{"compound": "Al2PSb", "space_group": "Pmc21", "method": "r²SCAN", "wavenumber of the lowest-lying optical phonon at the Brillouin zone centre (negative if imaginary) [cm-1]": 58.45}
{"compound": "Ti5Ta", "space_group": "P-62m", "method": "EAM (force field)", "wavenumber of the lowest-lying optical phonon at the Brillouin zone centre (negative if imaginary) [cm-1]": 92.95}
{"compound": "Zr3RhIn3Ge2", "space_group": "P-62m", "method": "PET-MAD-S 1.6 (machine-learned potential)", "wavenumber of the lowest-lying optical phonon at the Brillouin zone centre (negative if imaginary) [cm-1]": 71.24}
{"compound": "SnGe2Si5", "space_group": "Pmm2", "method": "GFN1-xTB (tight binding)", "wavenumber of the lowest-lying optical phonon at the Brillouin zone centre (negative if imaginary) [cm-1]": 45.86}
{"compound": "HfW2SiC4", "space_group": "P3m1", "method": "HSE12", "wavenumber of the lowest-lying optical phonon at the Brillouin zone centre (negative if imaginary) [cm-1]": 75.27}
{"compound": "BaPbF6", "space_group": "R-3m", "method": "WC", "wavenumber of the lowest-lying optical phonon at the Brillouin zone centre (negative if imaginary) [cm-1]": -38.90}
{"compound": "MgCu2O4", "space_group": "Pmna", "method": "GGA-PBEsol", "wavenumber of the lowest-lying optical phonon at the Brillouin zone centre (negative if imaginary) [cm-1]": -166.6}
{"compound": "HgZn2Te3", "space_group": "C2221", "method": "PET-OMat-S (machine-learned potential)", "wavenumber of the lowest-lying optical phonon at the Brillouin zone centre (negative if imaginary) [cm-1]": 25.09, "average κL at 300 K [W/(m·K)]": 1.754, "average lattice thermal conductivity of the isotopically pure crystal at 300 K [W/(m·K)]": 1.770}
{"compound": "InBiO4", "space_group": "P2/c", "system": "+3% biaxial (001) strain at constant perpendicular cell length", "method": "GGA-PBEsol", "wavenumber of the lowest-lying optical phonon at the Brillouin zone centre (negative if imaginary) [cm-1]": 97.88}
{"compound": "MgZnS2", "space_group": "I-42d", "system": "ε = +3% along [110], all other strain components zero", "method": "HSE", "wavenumber of the lowest-lying optical phonon at the Brillouin zone centre (negative if imaginary) [cm-1]": 105.2}
{"compound": "CaPdF6", "space_group": "Fm-3m", "system": "+3% biaxial (111) strain at constant perpendicular cell length", "method": "GGA-PBEsol", "wavenumber of the lowest-lying optical phonon at the Brillouin zone centre (negative if imaginary) [cm-1]": 36.32, "orientationally averaged electronic relative permittivity εr,∞": 2.307, "static refractive index n(0) averaged over directions": 1.519, "birefringence (ne − no)": -0.005}
{"compound": "TiRh5", "space_group": "Cmmm", "system": "under uniaxial strain of -1% in the [001] direction", "method": "r²SCAN", "wavenumber of the lowest-lying optical phonon at the Brillouin zone centre (negative if imaginary) [cm-1]": 134.5}
{"compound": "wurtzite GaP", "system": "+1.5% biaxial (10-10) strain at constant perpendicular cell length", "method": "r²SCAN", "wavenumber of the lowest-lying optical phonon at the Brillouin zone centre (negative if imaginary) [cm-1]": 84.25, "orientationally averaged electronic relative permittivity εr,∞": 9.344, "static refractive index n(0) averaged over directions": 3.057, "experiment": "unstrained GaP (F-43m): electronic permittivity = 9.07, refractive index = 3.3 (at 650 nm)"}
{"compound": "BeCd4Se5", "space_group": "I-4", "method": "GGA-PBEsol", "wavenumber of the lowest-lying optical phonon at the Brillouin zone centre (negative if imaginary) [cm-1]": 51.16}
{"compound": "NiSn", "space_group": "P63/mmc", "system": "under uniaxial strain of +0.75% in the [0001] direction", "method": "HSEsol", "wavenumber of the lowest-lying optical phonon at the Brillouin zone centre (negative if imaginary) [cm-1]": 140.9}
{"compound": "CaZn2P2", "space_group": "P-3m1", "system": "+1.5% uniaxial strain along [11-20]", "method": "GGA-PBEsol", "wavenumber of the lowest-lying optical phonon at the Brillouin zone centre (negative if imaginary) [cm-1]": 87.43, "average κL at 300 K [W/(m·K)]": 6.577, "lattice thermal conductivity perpendicular to the c axis at 300 K [W/(m·K)]": 7.318, "c-axis κ_lat at 300 K [W/(m·K)]": 5.094, "average lattice thermal conductivity of the isotopically pure crystal at 300 K [W/(m·K)]": 6.789, "experiment": "unstrained CaZn2P2 (P-3m1): thermal conductivity = 3.3 W/(m K) (295 K, experimental lattice thermal conductivity)"}
{"compound": "Ti3Cu4", "space_group": "I4/mmm", "system": "under biaxial strain of -1% in the (001) plane", "method": "EAM (force field)", "remark": "doubtful: it relaxed to a cell whose proportions differ from the given one's by over 8%", "wavenumber of the lowest-lying optical phonon at the Brillouin zone centre (negative if imaginary) [cm-1]": 97.66}
{"compound": "BiNbO4", "space_group": "C2/c", "system": "under biaxial strain of +2% in the (001) plane", "method": "LC-ωPBE", "wavenumber of the lowest-lying optical phonon at the Brillouin zone centre (negative if imaginary) [cm-1]": 30.91}
{"compound": "LaNiO2", "space_group": "P4/mmm", "system": "under biaxial strain of -1.6% in the (001) plane", "method": "HSEsol", "remark": "doubtful", "wavenumber of the lowest-lying optical phonon at the Brillouin zone centre (negative if imaginary) [cm-1]": -162.2}
{"compound": "LiLuC2O6", "space_group": "R-3", "system": "+1.6% uniaxial strain along [0001]", "method": "r²SCAN", "wavenumber of the lowest-lying optical phonon at the Brillouin zone centre (negative if imaginary) [cm-1]": 95.06, "orientationally averaged electronic relative permittivity εr,∞": 2.863, "static refractive index n(0) averaged over directions": 1.692, "birefringence (ne − no)": -0.211}
{"compound": "L12 Pt3Sn", "space_group": "Pm-3m", "system": "under biaxial strain of -0.5% in the (111) plane", "method": "GGA-PBEsol", "wavenumber of the lowest-lying optical phonon at the Brillouin zone centre (negative if imaginary) [cm-1]": 89.56}
{"compound": "PbGe8Si3", "space_group": "P3m1", "system": "+1.5% [1-100]/[11-20] shear strain", "method": "MACE-MPA-0 (machine-learned potential)", "wavenumber of the lowest-lying optical phonon at the Brillouin zone centre (negative if imaginary) [cm-1]": 33.14}
{"compound": "Bi2SnTe", "space_group": "I-42d", "method": "GGA-PBEsol", "wavenumber of the lowest-lying optical phonon at the Brillouin zone centre (negative if imaginary) [cm-1]": -38.81}
{"compound": "PtAlSi", "space_group": "F-43m", "method": "PET-MAD-S 1.6 (machine-learned potential)", "wavenumber of the lowest-lying optical phonon at the Brillouin zone centre (negative if imaginary) [cm-1]": 230.7}
{"compound": "chalcopyrite CdSiAs2", "space_group": "I-42d", "system": "+2% biaxial (100) strain at constant perpendicular cell length", "method": "PET-MAD-S 1.6 (machine-learned potential)", "wavenumber of the lowest-lying optical phonon at the Brillouin zone centre (negative if imaginary) [cm-1]": 57.44}
{"compound": "BeHg2Zn2Se5", "space_group": "I-4m2", "system": "under uniaxial strain of +2.4% in the [100] direction", "method": "GGA-PBEsol", "wavenumber of the lowest-lying optical phonon at the Brillouin zone centre (negative if imaginary) [cm-1]": 24.72}
{"compound": "InS", "space_group": "R-3m", "system": "under biaxial strain of -2% in the (0001) plane", "method": "PET-OMAD-S+D3(BJ) (machine-learned potential)", "wavenumber of the lowest-lying optical phonon at the Brillouin zone centre (negative if imaginary) [cm-1]": 68.49}
{"compound": "Mn3FeAl4", "space_group": "P4/mmm", "system": "+3% biaxial strain in the (110) plane, other dimensions held", "method": "SevenNet-0 (machine-learned potential)", "wavenumber of the lowest-lying optical phonon at the Brillouin zone centre (negative if imaginary) [cm-1]": 68.41}
{"compound": "AlLaAgIn", "space_group": "F-43m", "method": "DFT-LDA", "wavenumber of the lowest-lying optical phonon at the Brillouin zone centre (negative if imaginary) [cm-1]": 86.81}
{"compound": "MoSi2-type Au2Al", "space_group": "I4/mmm", "system": "-0.5% biaxial strain in the (001) plane", "method": "HSE12", "wavenumber of the lowest-lying optical phonon at the Brillouin zone centre (negative if imaginary) [cm-1]": 88.34}
{"compound": "Zn2SnSiN4", "space_group": "I-4", "method": "MACE-MPA-0 (machine-learned potential)", "wavenumber of the lowest-lying optical phonon at the Brillouin zone centre (negative if imaginary) [cm-1]": 148.1}
{"compound": "InTe", "space_group": "Fm-3m", "system": "under biaxial strain of +2.4% in the (111) plane", "method": "MACE-MPA-0 (machine-learned potential)", "wavenumber of the lowest-lying optical phonon at the Brillouin zone centre (negative if imaginary) [cm-1]": 59.41}